## Sc2TeS (R-3m), on the lattice of Y2TeS
HSE06 results
calculated E_gap: 0.00 eV

## monoclinic ordered Mg0.5Zn0.5S (No. 8)
MACE-MPA-0 (machine-learned potential) results
V/N: 21.7 Å³ per atom

## Cu2VTe2S2 (Cmm2)
SCAN+rVV10 results
D(E) averaged from about 0.4 eV below to about 0.4 eV above EF: 0.449 states/eV per atom
Cu2VS4–Cu2VTe4 mixing energy (P-42m endmembers as reference): -24.46 meV atom⁻¹

## monoclinic As4Ge2K3Rb (No. 8), [100] axis strained by +2%, remaining dimensions unchanged
DD-r²SCANH results
calculated E_gap: 1.98 eV

## HgZn3SeTe3 (P3m1)
MS0 results
ΔHf: -0.41 eV per atom

## tetragonal GaInLi2Se4 (No. 82), at a pressure of 1.5 GPa
SevenNet-0+D3(BJ) (machine-learned potential) results
V/N: 23.3 Å³ per atom

## Sc3MoRu2 (P4/mmm)
PBEsol results
V/N: 16.5 Å³ per atom

## β-Zn2P2O7 (C2/m)
LDA results
remark: doubtful: it includes the strain energy of another functional's geometry
ΔHf: -2.25 eV per atom
measured: Zn2P2O7 (C2/c): formation enthalpy -600 kcal/mol (single crystal, 298.15 K)

## rhombohedral Li2MgN2Zn (No. 160)
DSH results
calculated E_gap: 3.15 eV

## triclinic AlCdLuSe3Te (No. 1)
r²SCAN results
directionally averaged hole effective mass (harmonic mean): 1.316 m_0

## Be2CdZn2S5 (R3m)
r²SCAN results
conduction-band effective mass: 0.27 m_0

## Ag3Rh (P63/mmc)
r²SCAN results
remark: doubtful: the average over energy may be far from the value at the Fermi level itself, and can even change the other way
D(E) averaged from about 0.2 eV below to about 0.2 eV above EF: 0.770 states/eV per atom

## tetragonal IrSi2Y2 (No. 127)
PBEsol results
remark: without LO-TO splitting
maximum zone-center phonon frequency (no LO-TO splitting): 407 cm⁻¹

## SrCu2Ge (R-3m)
r²SCAN results
ρ_calc: 5.878 g cm⁻³
average nearest-neighbor distance: 2.602 angstrom
cell parameter a: 4.218 angstrom
unit-cell parameter c: 15.81 angstrom
average Ge-site bond length (6 nearest neighbors): 2.464 angstrom

## tetragonal Hf2ZnZr3 (No. 123)
r²SCAN results
ρ0 × λ (∥ c): 17.69 10⁻¹⁶ Ω m²

## marcasite-type ruthenium diarsenide (No. 58), ε_[001] = +2%, uniaxial
HSE06 results
calculated minimum direct band gap: 1.521 eV

## tetragonal Bi2OS2 (No. 129), +1% (001) biaxial strain
HSE06+D3 results
calculated minimum direct band gap: 1.259 eV
total energy per atom referenced to zero strain: 2.450 meV atom⁻¹
half-trace of the in-plane stress tensor (compression negative): 1.918 GPa
measured: unstrained Bi2OS2 (tetragonal layered, CeOBiS2 type, P4/nmm): band gap 0.99 eV (powder, diffuse reflectance)

## LiYPtSi (F-43m)
PET-OMat-S+D3(BJ) (machine-learned potential) results
V/N: 16.1 Å³ per atom

## trigonal CsH6InLiRb (No. 156), -0.8% (0001) biaxial strain
r²SCAN results
lowest ω_opt(Γ) (< 0 if imaginary): 45.85 cm⁻¹
direction-averaged optical dielectric constant: 3.320
isotropically averaged refractive index n(λ → ∞): 1.822
Δn (ne − no): 0.060

## orthorhombic As3Mg2Ni4P (No. 38)
PBEsol results
ρ_calc: 6.073 g cm⁻³
average nearest-neighbor distance: 2.378 angstrom
cell parameter a: 5.874 angstrom
cell length b: 5.421 angstrom
unit-cell parameter c: 9.258 angstrom
mean bond length at the P site for 5-fold coordination: 2.202 angstrom

## orthorhombic AlZn3 (No. 65)
vdW-DF-cx results
mean magnitude of the group velocity on the Fermi surface: 13.71 10⁵ m/s

## tetragonal AgAl5Ga (No. 123)
PBEsol results
compression modulus: 78 GPa

## orthorhombic ordered Ge0.7Si0.3 (No. 44)
r²SCAN results
calculated minimum direct band gap: 0.611 eV

## hexagonal CuNiY (No. 187)
PBEsol results
lowest ω_opt(Γ) (< 0 if imaginary): 119.3 cm⁻¹

## rhombohedral ordered Sn0.4Si0.1Ge0.5 (No. 160), at a pressure of 2 GPa
BEEF-vdW results
calculated E_gap: 0.00 eV

## hexagonal AgSn2 (No. 194)
MACE-MPA-0 (machine-learned potential) results
V/N: 24.8 Å³ per atom

## Ca4S3Se (P4/mmm), at 1 GPa
LDA results
V/N: 22.2 Å³ per atom

## LaHfAs (P4/nmm)
HSE06 results
ΔHf: -1.03 eV per atom

## Na2InI3 (Immm)
PBEsol results
remark: doubtful: it relaxed to a cell whose proportions differ from the given one's by over 8%
total (electronic + ionic) dielectric constant: 12.5

## monoclinic AlB3P4 (No. 8)
PET-OMAD-S (machine-learned potential) results
V/N: 13.6 Å³ per atom

## trigonal S6SnTiZr (No. 156)
PET-OMAD-S+D3(BJ) (machine-learned potential) results
compression modulus: 50 GPa

## ZrTiGe2O8 (Immm)
HSE06 results
calculated minimum direct band gap: 3.152 eV